Ca2Ir3PtSi4 [C222], Mn substituting for Ir (4-fold site), 1 in 9
functional: hybrid DFT (HSE06)
remark: doubtful
energy of substitution: 1.62 eV

Nb3PdS6 [R-3], (11-20) surface, 8.7 Å film
functional: DFT-PBEsol
calculated E_g: 0.00 eV

fergusonite YTaO4 [C2/c, no. 15]
functional: hybrid DFT (HSE06)
unit-cell parameter a: 6.966 Å
lattice constant b: 10.96 Å
lattice parameter c: 5.048 Å
angle β between the conventional lattice vectors a and c: 130.5 °
observed: b = 10.922 Å (powder X-ray diffraction, on the paper's own axes)

Ni7GaAs2 [I4/mmm, no. 139]
functional: r2SCAN+rVV10
E_f: -0.26 eV/atom

ordered Mg0.75Zn0.25O [C2/m, no. 12], Li_Mg center (site 3 of 3), substitution level 1/12
functional: DD-r2SCANH
calculated widest band gap in the vicinity of the Fermi level: 3.700 eV
total spin moment per cell: 1 μB
largest on-site spin moment: 0.447 μB

NaAgF2 [C2/m, no. 12]
functional: DFT (r2SCAN)
E_f: -2.03 eV/atom

Pd7AuNi4Zn4 [Immm], close pair
functional: DFT (r2SCAN)
remark: doubtful: the cells may differ in a second way, such as a distortion that only some of them made, so their differences needn't come from the stated change
pairwise interaction energy ΔE_int (positive = repulsive): -0.231 eV

Li2Ga2S2TeSe [P1]
functional: DFT-PBEsol
E_mix (ref. LiGaSTe and LiGaSSe, both Cc): 4.098 meV per atom

Cu3PS4 [Pmn21], Te substituting for Cu (site 1 of 2), 1 in 12
functional: M08-HX
calculated widest band gap in the vicinity of the Fermi level: 3.604 eV
calculated highest occupied to lowest unoccupied eigenvalue gap: 3.604 eV
total spin moment per cell: 1 μB
largest on-site spin moment: 0.566 μB

SrAl2Ge2 [Fmmm, no. 69]
functional: WC
mean density of states in a window of roughly ±0.4 eV centred on E_F: 0.245 states/eV per atom

Ca5Au2Sn [Fmmm, no. 69], Sn_Ca^0 center (site 1 of 3), supercell of 32 atoms
functional: DFT (r2SCAN)
average outward relaxation of the first-neighbor shell around the defect: 0.052 Å
largest displacement of a host atom: 0.190 Å

Ir2Cu3Al3 [P3m1]
functional: hybrid DFT (HSE06)
remark: doubtful: it includes the strain energy of another functional's geometry
E_f: -0.43 eV/atom

CoAgAl3 [P3m1]
functional: vdW-DF
mean density of states in a window of roughly ±0.4 eV centred on E_F: 0.307 states/eV per atom

Y2ZnAl [P4/mmm]
functional: hybrid DFT (HSE06)
calculated E_g: 0.00 eV

TiS3 [P21/m], In substituting for S (site 1 of 3), 1 in 24
functional: rVV10
energy of substitution: 0.71 eV

ZrW2O8 [Pmn21, no. 31]
functional: hybrid DFT (HSE06)
unit-cell parameter a: 5.924 Å
lattice constant b: 7.308 Å
lattice parameter c: 9.188 Å

ordered MoVS1.5Te2.5 [P3m1, no. 156]
functional: r2SCAN+rVV10
mean density of states in a window of roughly ±0.4 eV centred on E_F: 0.226 states/eV per atom
spin polarisation in the vicinity of the Fermi level: 13.93 %
largest on-site spin moment: 1.219 μB

BaZnGa [P63/mmc, no. 194], Zn_Ga^0 center, 24-atom host supercell, chemical potentials taken from the elemental phases
functional: r2SCAN+SOC
defect formation enthalpy ΔH_f: 0.56 eV

ordered Cd0.5Zn0.5O [C2/m, no. 12]
functional: PBEsol+D3
average volume per atom: 11.1 Å³ per atom

Ir4MgCd2Si [Amm2, no. 38]
functional: HSE12s
calculated E_g: 0.00 eV

Tl2HgSiSe4 [I-42m], neutral Si-on-Hg antisite, 32-atom cell, from the pure elements
functional: hybrid DFT (HSE06)
remark: doubtful: it includes the strain energy of another functional's geometry
defect formation enthalpy ΔH_f: 0.96 eV

YSc2GaC [P4/mmm]
functional: PET-OMAD-S (machine-learned potential)
elastic stiffness constant C44: 63.07 GPa
Poisson's ratio (Hill): 0.168
longitudinal wave speed c_L in a polycrystal: 6.464 km s⁻¹
transverse elastic wave velocity in the polycrystal: 4.083 km s⁻¹
Debye temperature (elastic): 501.1 K

TiNbO4 [Cm, no. 8], Vac_O^0 center (site 8 of 9), supercell of 36 atoms
functional: DFT (r2SCAN)
average outward relaxation of the first-neighbor shell around the defect: -0.239 Å
largest displacement of a host atom: 0.472 Å

Ti3GaC [C2/m]
functional: DFT (LDA)
mean density of states in a window of roughly ±0.2 eV centred on E_F: 0.839 states/eV per atom